Computed values

Calculations on ordered Ta0.5Nb0.5C [P4/mmm] with DFT-LDA (remark: doubtful) yield an average DOS within approximately ±0.4 eV of the Fermi level of 0.325 states/eV per atom.
Calculations on the (101) surface of CsFe2As2 [I4/mmm] (3.6 Å film) with DFT (PBE) (remark: doubtful: it includes the strain energy of another functional's geometry) yield an E_surf of 0.72 J m-2.
Calculations on the (11-20) face of KBiS2 (potassium bismuth disulfide) [R-3m] (8.2 Å thick film) with DFT (PBEsol) yield a VBM depth below vacuum of 4.48 eV.
With DFT (PBEsol), we obtain for a ZnNiAs2Te2(100) slab [Pmn2_1] (6.5 Å thick film) an average DOS within approximately ±0.2 eV of the Fermi level of 0.750 states/eV per atom.
Calculations on a nanosheet of TiBr3 (titanium(III) bromide) with HSE06 hybrid DFT yield a maximum local spin moment of 0.906 μB.
With MACE-MPA-0+D3(BJ) (machine-learned potential), we obtain for As substituting for Se (next to 3 Mo) in MoWSe4 [P-6m2] (1 in 16) a ΔE_sub of 1.31 eV.
Calculations on PbFe4As [P4mm] with rSCAN yield an average DOS within approximately ±0.4 eV of the Fermi level of 0.492 states/eV per atom, a spin polarisation near the Fermi level of -15.18 % and a maximum local spin moment of 2.742 μB.
With LDA (VWN), we obtain for the (111) surface of PdAl2 [Fm-3m] (10.3 Å film) (remark: doubtful: it includes the strain energy of another functional's geometry) an E_surf of 1.24 J m-2.
With MACE-MPA-0 (machine-learned potential), we obtain for SnCu3 [P6_3/mmc] a volume per atom of 14.5 A^3/atom. Experiment gives SnCu3 (Cmcm) a volume of 14.28 Å³/atom (293 K, diffraction).
With PET-MAD-S 1.6 (machine-learned potential), we obtain for Al substituting for Ga in InGa [Pm-3m] (1 in 16) a ΔE_sub of 0.26 eV.
With DFT (PBE), we obtain for the (001) surface of FeSi-type OsSi [P213] (4.7 Å film) (remark: doubtful: it includes the strain energy of another functional's geometry) an E_surf of 2.43 J m-2.
Calculations on the (110) surface of CoFe3 [P4/mmm] (5.9 Å film) with DFT (PBEsol) yield a magnetization M of 2.37 μB/atom.
Calculations on a high-temperature tetragonal niobium oxide phosphate(100) slab (16.1 Å thick film) with DFT (PBEsol) yield a VBM depth below vacuum of 7.66 eV.
With DFT-LDA, we obtain for Cd incorporated on the Ge sublattice in Ni2Ge (dinickel germanide) [P6_3/mmc] (dopant: Cd, 8.33%) an average DOS within approximately ±0.4 eV of the Fermi level of 0.600 states/eV per atom.
Calculations on an ordered Hf0.5Ti0.5O2(100) slab [Pmma] (7.8 Å thick film) with DFT (PBE) yield a CBM depth below vacuum of 4.40 eV.
Calculations on SnSiO4 [Cmmm] with HSEsol yield a theoretical widest band gap in the vicinity of the Fermi level of 3.964 eV and a theoretical energy gap between occupied and unoccupied states of 3.964 eV.
Calculations on TiHfWNbO8 [Pm] with DFT-LDA yield a ΔEf of -3.11 eV/atom.
With DFT-LDA, we obtain for CrGe2S3 [Immm] a theoretical band gap of 0.00 eV.
With DFT (PBEsol), we obtain for Li6Cl5Br [P2/m] a theoretical widest band gap in the vicinity of the Fermi level of 5.546 eV and a theoretical energy gap between occupied and unoccupied states of 5.546 eV.
With DFT (PBEsol), we obtain for the (10-10) surface of wurtzite InN [P63mc] (9.2 Å film) an E_surf of 1.34 J m-2.
With DFT (PBE), we obtain for the (11-20) surface of Cd2HgS2Se [P3m1] (8.5 Å film) an E_surf of 0.23 J m-2.
With DFT (PBEsol), we obtain for the (11-20) face of MgGeN2 (magnesium germanium nitride) [P3m1] (8.0 Å thick film) an E_surf of 1.23 J m-2.
With r2SCAN+D3(BJ), we obtain for a neutral Ta-site vacancy in WTaS2Se2 [P3m1] (24 atoms/cell) an average nearest-neighbor outward relaxation at the defect site of 0.045 Å and a largest atomic shift in the host crystal of 0.160 Å.
With DFT (PBEsol), we obtain for a PdSeS(001) slab [P2_1/c] (5.8 Å thick film) a CBM depth below vacuum of 4.69 eV.
Calculations on Y2TaNbO8 [C2] with revTPSS (remark: doubtful: it includes the strain energy of another functional's geometry) yield a ΔE_mix vs. C2/c YNbO4 and C2/c YTaO4 of 0.030 meV per atom.
Calculations on a neutral Ge-on-Si antisite (site 4 of 4) in Pt2GeSi [Pm] (32-atom cell) with r2SCAN meta-GGA yield an average nearest-neighbor outward relaxation at the defect site of 0.050 Å and a largest atomic shift in the host crystal of 0.093 Å.
Calculations on an AlIn2Sb3(11-20) slab [P3m1] (4.5 Å thick film) with DFT-LDA (remark: doubtful: it includes the strain energy of another functional's geometry) yield an E_surf of 0.51 J m-2.
Calculations on a 4H-elemental silver(0001) slab (16.3 Å thick film) with DFT (PBEsol) yield an E_surf of 1.01 J m-2. Experiment gives Ag (Fm-3m) a mean surface energy of 1.14 J/m².
With PBE+D3(BJ), we obtain for a neutral Se-on-S antisite defect in TaMoS2Se2 [P-6m2] (24 atoms/cell) an average nearest-neighbor outward relaxation at the defect site of 0.054 Å and a largest atomic shift in the host crystal of 0.056 Å.
Calculations on the (110) surface of Al [Fm-3m] (7.1 Å film) with r2SCAN meta-GGA yield an electron work function of 4.02 eV. Experimentally, the (110) surface of Al (Fm-3m) has a work function of 4.28 eV (fcc, (110) face).
Calculations on the (11-20) surface of MgCdS2 [R3m] (8.1 Å film) with DFT-LDA yield a VBM depth below vacuum of 6.37 eV.
Calculations on a neutral Mg-site vacancy in MgO (magnesia) (32 atoms/cell) with r2SCAN meta-GGA yield a total magnetic moment per cell of 2 μB and a maximum local spin moment of 0.172 μB.